First-principles data

monoclinic stannous monofluorophosphate (P2$_{1}$/c, monoclinic) was studied in r2SCAN+rVV10, where its ΔE$_{f}$ equals -2.28 eV per atom.
Within DFT (r2SCAN), EuAl2S4 (Cccm) is found to have a ΔE$_{f}$ of -1.66 eV per atom.
monoclinic Ba$_{2}$F$_{8}$Sn (C2/m, monoclinic) was studied in DFT (r2SCAN), where its ΔE$_{f}$ equals -3.56 eV per atom.
Experiment gives SrWO4 (I41/a) a formation enthalpy of -1639 kJ/mol (298 K, Barin's thermochemical tables). Within DFT (r2SCAN), tetragonal strontium tungsten oxide (P4/nbm, tetragonal) is found to have a ΔE$_{f}$ of -2.84 eV per atom.
Within DFT (r2SCAN), monoclinic CaO$_{6}$RhSr$_{2}$ (P2$_{1}$/c, monoclinic) is found to have a ΔE$_{f}$ of -2.24 eV per atom.
cubic Ba$_{2}$O$_{6}$PdZr (Fm$\bar{3}$m, cubic) was studied in DFT (r2SCAN), where its ΔE$_{f}$ equals -2.62 eV per atom.
MgZn3S4 (P-43m) was studied in DFT (r2SCAN), where its ΔE$_{f}$ equals -1.14 eV per atom.
Within DFT (r2SCAN), hexagonal FLaTe (P6$_{3}$/mmc, hexagonal) is found to have a ΔE$_{f}$ of -3.06 eV per atom.
Within r2SCAN+rVV10, orthorhombic barium bromide iodide (Pnma, orthorhombic) is found to have a ΔE$_{f}$ of -2.37 eV per atom.
orthorhombic AsCaNaO$_{4}$ (Pnma, orthorhombic) was studied in DFT (r2SCAN), where its ΔE$_{f}$ equals -2.30 eV per atom.
cubic hafnium(IV) sulfide (Fd$\bar{3}$m, cubic) was studied in DFT (r2SCAN), where its ΔE$_{f}$ equals -1.79 eV per atom.
Within r2SCAN+rVV10, W3Te2Se4 (P-6m2) is found to have a ΔE$_{f}$ of -0.40 eV per atom.
Within r2SCAN+rVV10, In(TeO3)F (P21/c) is found to have a ΔE$_{f}$ of -1.77 eV per atom.
monoclinic B$_{2}$Na$_{4}$O$_{5}$ (C2/c, monoclinic) was studied in DFT (r2SCAN), where its ΔE$_{f}$ equals -2.26 eV per atom.
Within DFT (r2SCAN), gamma-barium aluminum pentafluoride is found to have a ΔE$_{f}$ of -4.06 eV per atom.
Within r2SCAN+U, trigonal CaF$_{6}$MgNi (P$\bar{3}$1c, trigonal) is found to have a ΔE$_{f}$ of -3.45 eV per atom.
Within DFT (r2SCAN), cubic Mg$_{6}$O$_{8}$Pd (Fm$\bar{3}$m, cubic) is found to have a ΔE$_{f}$ of -2.51 eV per atom.
Within DFT (r2SCAN), monoclinic K$_{3}$O$_{4}$Sb (P2/c, monoclinic) is found to have a ΔE$_{f}$ of -1.70 eV per atom.
triclinic O$_{9}$YZr$_{4}$ (P1, triclinic) was studied in DFT (r2SCAN), where its ΔE$_{f}$ equals -3.64 eV per atom.
Within DFT (r2SCAN), tetragonal NNa$_{4}$O$_{4}$Re (I4, tetragonal) is found to have a ΔE$_{f}$ of -1.64 eV per atom.
orthorhombic As$_{2}$K$_{2}$Pt (Cmcm, orthorhombic) was studied in r2SCAN+rVV10, where its ΔE$_{f}$ equals -0.60 eV per atom.
Within DFT (r2SCAN), cubic As$_{4}$GeS$_{8}$ (F$\bar{4}$3m, cubic) is found to have a ΔE$_{f}$ of -0.13 eV per atom.
Measurements on AgNO3 (Pbca) find a formation enthalpy of -123.1 kJ/mol (298 K). Within DFT (r2SCAN), rhombohedral lunar caustic (R3m, rhombohedral) is found to have a ΔE$_{f}$ of -0.28 eV per atom.
Within DFT (r2SCAN), orthorhombic Cu$_{2}$GaLaO$_{7}$Sr$_{2}$ (Ima2, orthorhombic) is found to have a ΔE$_{f}$ of -2.34 eV per atom.
monoclinic Cr$_{4}$FeMgO$_{8}$ (Cm, monoclinic) was studied in r2SCAN+U, where its ΔE$_{f}$ equals -2.39 eV per atom.
orthorhombic PtSSn (Pca2$_{1}$, orthorhombic) was studied in DFT (r2SCAN), where its ΔE$_{f}$ equals -0.66 eV per atom.
Within r2SCAN+U, double perovskite Ca$_{2}$CoO$_{6}$W is found to have a ΔE$_{f}$ of -2.63 eV per atom.
Within DFT (r2SCAN), tetragonal BiCa$_{4}$OP (I4mm, tetragonal) is found to have a ΔE$_{f}$ of -1.81 eV per atom.
Within DFT (r2SCAN), rhombohedral B$_{2}$CaHfO$_{6}$ (R$\bar{3}$, rhombohedral) is found to have a ΔE$_{f}$ of -3.20 eV per atom.
monoclinic B$_{8}$La$_{2}$O$_{15}$ (P2/c, monoclinic) was studied in DFT (r2SCAN), where its ΔE$_{f}$ equals -2.90 eV per atom.
Within r2SCAN+rVV10, orthorhombic niobium oxide trifluoride (Cmcm, orthorhombic) is found to have a ΔE$_{f}$ of -3.29 eV per atom.
YNi4P2 (P42/mnm) was studied in DFT (r2SCAN), where its ΔE$_{f}$ equals -0.86 eV per atom.